Computed values

HSE06 gives Sn7C [P-43m, cubic] (remark: doubtful: it includes the strain energy of another functional's geometry) a formation energy of 0.45 eV/atom.
PBEsol gives SnSc3O [P4/mbm, tetragonal] a formation energy of -1.63 eV/atom.
HSE06 predicts that MoW4C5 [P-6m2, hexagonal] has a formation energy of -0.21 eV/atom.
LDA predicts that V4TiZrGe4 [P4/m, tetragonal] (remark: doubtful: it includes the strain energy of another functional's geometry) has a formation energy of -0.42 eV/atom.
r2SCAN+D3(BJ) gives Ti2Hf2Se5Te3 [Pm, monoclinic] a formation energy of -1.21 eV/atom.
When YNiAl3 (Pnma) is measured, the formation enthalpy is -299 kJ/mol (high-temperature direct synthesis calorimetry). rev-vdW-DF2 predicts that YNiAl3 [Pnma] (remark: doubtful: it includes the strain energy of another functional's geometry) has a formation energy of -0.62 eV/atom.
PBEsol predicts that Ga2Y6Se9S3 [P1, triclinic] has a formation energy of -1.63 eV/atom.
optB88-vdW gives NiLaGeN [P4/nmm, tetragonal] (remark: doubtful: it includes the strain energy of another functional's geometry) a formation energy of -1.00 eV/atom.
r2SCAN+rVV10 gives Li4CaSb2 [R-3m] (remark: doubtful: it includes the strain energy of another functional's geometry) a formation energy of -0.88 eV/atom.
PBEsol predicts that K2NaInI4 [P2/m] has a formation energy of -1.29 eV/atom.
r²SCAN predicts that Al8Pt4RhIr [P2/m, monoclinic] has a formation energy of -1.10 eV/atom.
r²SCAN gives AlCuRhSc [F-43m, cubic] a formation energy of -0.73 eV/atom.
r2SCAN+SOC predicts that ReTaSi [P-62m, hexagonal] has a formation energy of -0.51 eV/atom.
Measurements on Sr2SiO4 (phase not stated) find a formation enthalpy of -2304.5 kJ/mol (298 K). MACE-MPA-0 (machine-learned potential) predicts that strontium orthosilicate [Fddd, orthorhombic] has a formation energy of -3.15 eV/atom.
HSE06 gives EuZnCuGa2 [I212121] (remark: doubtful: it includes the strain energy of another functional's geometry) a formation energy of -0.32 eV/atom.
r²SCAN gives ZnRh2Sr [R-3m, rhombohedral] a formation energy of -0.34 eV/atom.
BEEF-vdW gives In4PbBaO8 [P2/m, monoclinic] (remark: doubtful: it includes the strain energy of another functional's geometry) a formation energy of -1.62 eV/atom.
r2SCAN+rVV10 gives AlIn6Mg5 [Immm, orthorhombic] a formation energy of -0.08 eV/atom.
As measured, NiSi (Pnma) has a formation enthalpy of -86.3 kJ/mol. HSE06 predicts that MnP-type nickel monosilicide has a formation energy of -0.53 eV/atom.
r2SCAN+rVV10 gives GaZnMn2 [Fm-3m, cubic] a formation energy of -0.19 eV/atom.
r²SCAN predicts that Sn2Pb6TeS3Se4 [Cm, monoclinic] has a formation energy of -0.58 eV/atom.
rVV10 gives a sheet of Hf3Ta2Se10 [C2/m] (1 layer) a formation energy of -0.93 eV/atom.
r²SCAN gives Zn3Hg2Te5 [Cm, monoclinic] a formation energy of -0.41 eV/atom.
r²SCAN predicts that NbTaCuSb3 [I212121, orthorhombic] has a formation energy of -0.14 eV/atom.